Formula  Symmetry  System  Functional  Remark  Result  expt.
Mg₂Pd₆B  #225  -  optB86b-vdW  -  density of states within about 0.4 eV of the Fermi level 0.454 states/eV per atom  -
Ba₂Pd₆BSb  #12  v(Ba)⁰, vs. pure elements, 30 atoms/cell  r²SCAN  -  formation energy 3.51 eV  -
AgTaO₃  #167  Zr(Ta), on 1 of 8 sublattice sites  r²SCAN  doubtful: the moment doesn't fit the electron count, so bands are partly filled on this k-mesh  net spin moment of the cell 0.561 μB; largest spin moment on one atom 0.037 μB  -
K2PdS2  Cmc21  (010) surface, 11.5 Å film  AM05  -  ionization energy 2.81 eV  -
NiCl₂  #186  Sb(Ni), on 1 of 18 sublattice sites  MS-PBEl  -  net spin moment of the cell 33 μB; largest spin moment on one atom 1.576 μB  -
Sr₂Zr₃O₈  #12  -  LDA  -  hole mass (harmonic mean over directions) 2.148 m_e  -
sinoite (Si₂N₂O)  -  Se(O), on 1 of 12 sublattice sites  HSE  -  lattice constant a 8.998 Å; lattice constant b 5.500 Å; lattice constant c 4.858 Å; mean distance from the doped site to its 2 nearest neighbours 2.212 Å; change in volume per atom 1.094 %  -
MgCd₇Ga  #42  -  HSE  -  density of states within about 0.4 eV of the Fermi level 0.315 states/eV per atom; energy of mixing from MgCd8 and MgGa8 in the I4/mmm structure 12.55 meV/atom  -
Sc2HfNiCu2Al3  Amm2  (010) surface, 17.9 Å film  GGA-PBEsol  -  density of states within about 0.2 eV of the Fermi level 0.611 states/eV per atom  -
PbB₂ZrO₆  #148  Ga(Pb), on 1 of 7 sublattice sites  SevenNet-0 (machine-learned potential)  -  substitution energy 1.34 eV  -
Sr₂PdAg₃Sb₄  #115  v(Pd)⁰, vs. pure elements, 40 atoms/cell  GGA-PBEsol  -  formation energy 1.10 eV  -
Au₃Cu₂Zn₃(101̄0) surface  #189  thickness t = 18.1 Å  r2SCAN+SOC  doubtful: the k-mesh, or the interpolation on it, may be too coarse  work function 4.50 eV  -
NaLi₂CrO₄(100) surface  #121  thickness t = 7.5 Å  HISS  -  net magnetic moment 0.12 μB/atom  -
TiNb₆Ga  #38  Mo(Ti), on 1 of 4 sublattice sites  r2SCAN+rVV10  -  density of states within about 0.4 eV of the Fermi level 0.964 states/eV per atom  -
LiFeCl4  I-4  -  LDA  -  hole mass (harmonic mean over directions) 1.397 m_e; largest spin moment on one atom 3.735 μB  -
In₂Te₃(0001) surface  #167  thickness t = 6.7 Å  r²SCAN  -  mean distance to the nearest neighbour 2.800 Å; distance between the film's outermost nuclei 3.678 Å; shortest distance between two atoms 2.746 Å  -
ScPt2Ag  I4/mmm  Ta substituting for Sc, 1 in 8  GGA-PBEsol  -  substitution energy 1.21 eV  -
MgZn₃O₄  #9  v(Zn)⁰ (site 2 of 3), periodic cell with 32 atoms  DSH  doubtful  calculated widest gap near the Fermi level 1.760 eV  Mg0.25Zn0.75O (alloy, wurtzite, P63mc): band gap 3.8 eV (film, 300 K, optical absorption)
Hf₁₀In₃Sb₃  #189  Cᵢ⁰, periodic cell with 32 atoms  HSE  -  density of states within about 0.4 eV of the Fermi level 0.441 states/eV per atom  -
K3Cu3As2  R-3m  -  r²SCAN  -  calculated widest gap near the Fermi level 1.442 eV; calculated gap between filled and empty levels 1.442 eV  -
Ti₂Co₃Al(100) surface  #65  thickness t = 4.1 Å  r²SCAN  doubtful  net magnetic moment 0.19 μB/atom  -
TeSeO₄  #9  -  HSE  -  lattice constant a 8.105 Å; lattice constant b 12.68 Å; lattice constant c 4.517 Å  -
La₃RhPt₂In₃  #157  -  HISS  -  density of states within about 0.4 eV of the Fermi level 0.573 states/eV per atom  -
Ir₂RhAl₈(001) surface  #71  thickness t = 5.7 Å  r2SCAN+SOC  doubtful: it includes the strain energy of another functional's geometry  surface energy 1.82 J/m2  -